Simulation summary

Compound & Space group & System & experimental value & Functional & Remark & Highest zone-center phonon frequency [cm-1] \\
\hline
Al5P4Sb & R3m & - & - & GGA-PBEsol & without LO-TO splitting & 442 \\
CsN3 & R-3m & - & CsN3 (I4/mcm): highest zone-centre phonon = 2022 cm⁻¹ (azide antisymmetric stretch (nu3), infrared active) & PET-MAD-S 1.6 (machine-learned potential) & without LO-TO splitting & 2164 \\
rhombohedral Ba$_4$N$_2$FCl & #166 & - & - & PBEsol0 & without LO-TO splitting & 446 \\
rock-salt HfN & - & - & - & PET-OMAD-S (machine-learned potential) & without LO-TO splitting & 519 \\
TiMoS2Te2 & P3m1 & - & - & HSE06+D3(BJ) & without LO-TO splitting & 435 \\
trigonal Mg$_2$CdZn$_3$O$_6$ & #156 & +1.6% biaxial strain in the (10-10) plane & - & GGA-PBEsol & without LO-TO splitting & 596 \\
trigonal ordered In$_{0.5}$Ga$_{0.25}$Al$_{0.25}$P & #156 & at 2 GPa & - & r²SCAN & without LO-TO splitting & 452 \\
cubic NiSn & #221 & - & - & HISS & without LO-TO splitting & 130 \\
trigonal Hf$_2$Co & #164 & on the lattice of Hf2Ru & - & GGA-PBEsol & without LO-TO splitting & 156 \\
orthorhombic CaAu$_2$GeS$_4$ & #23 & - & - & HSE & without LO-TO splitting & 390 \\
rhombohedral AlTe & #166 & started as R-3m & - & r2SCAN+D3(BJ) & without LO-TO splitting & 445 \\
Ti3Pd5 & P4/mmm & -1.5% biaxial strain in the (001) plane & - & MACE-MPA-0 (machine-learned potential) & without LO-TO splitting & 231 \\
orthorhombic ordered Zr$_{0.5}$Ti$_{1.5}$N & #74 & at 4 GPa & - & r²SCAN & without LO-TO splitting & 643 \\
orthorhombic GeSe & #63 & on the lattice of GeTe & unstrained GeSe (gamma, hexagonal layered, P63mc): highest zone-centre phonon = 269 cm⁻¹ (Raman spectroscopy) & r2SCAN+rVV10 & without LO-TO splitting & 286 \\
cubic Sc$_2$AlHg & #225 & on the lattice of Sc2AlIn & - & PET-OMat-S (machine-learned potential) & without LO-TO splitting & 243 \\
tetragonal VNi$_6$Bi & #123 & -1% biaxial strain in the (001) plane & - & GGA-PBEsol & without LO-TO splitting & 290 \\
orthorhombic ordered EuPd$_2$As$_{0.5}$P$_{1.5}$ & #38 & - & - & GGA-PBEsol & without LO-TO splitting & 404 \\
rhombohedral ordered ScGa$_{0.5}$Al$_{1.5}$ & #166 & - & - & MACE-MPA-0 (machine-learned potential) & without LO-TO splitting & 401 \\
Ag2GaAl2 & P-3m1 & - & - & GGA-PBEsol & without LO-TO splitting & 286 \\
triclinic PtSe$_2$Br$_6$ & #2 & - & - & PET-OMat-S+D3(BJ) (machine-learned potential) & without LO-TO splitting & 270 \\
trigonal LaZrTaO$_6$ & #163 & - & - & r2SCAN+D3(BJ)-ATM & without LO-TO splitting & 743 \\
tetragonal SrMg$_2$Al$_2$ & #139 & - & - & PET-MAD-S 1.6 (machine-learned potential) & without LO-TO splitting & 285 \\
orthorhombic Ca$_2$RhNiZn & #44 & - & - & HISS & without LO-TO splitting & 215 \\
tetragonal SrCuSn & #129 & - & - & PET-OMat-S (machine-learned potential) & without LO-TO splitting & 155 \\
NbMo2Si6 & C222 & - & - & PET-MAD-S 1.6 (machine-learned potential) & without LO-TO splitting & 413 \\
GeP2 & Pa-3 & at 8 GPa & - & HSE & without LO-TO splitting & 522 \\
Rb4AuHCl2 & P2/m & on the lattice of Cs4AuHCl2 & - & MACE-MPA-0 (machine-learned potential) & without LO-TO splitting & 372 \\
tetragonal HfIr$_2$Cu & #139 & - & - & GGA-PBEsol & without LO-TO splitting & 186 \\
hexagonal ScInSe$_2$ & #194 & - & - & PET-OMat-S (machine-learned potential) & without LO-TO splitting & 278 \\
tetragonal Pb$_2$Fe$_2$OS$_2$F$_2$ & #139 & -1% biaxial strain in the (001) plane & - & PET-OMat-S (machine-learned potential) & without LO-TO splitting & 552 \\
SnSi3 & Pmmn & on the lattice of GeSi3 & - & HSE & without LO-TO splitting & 577 \\
YAlO3 & P21/m & - & - & GGA-PBEsol & without LO-TO splitting & 771 \\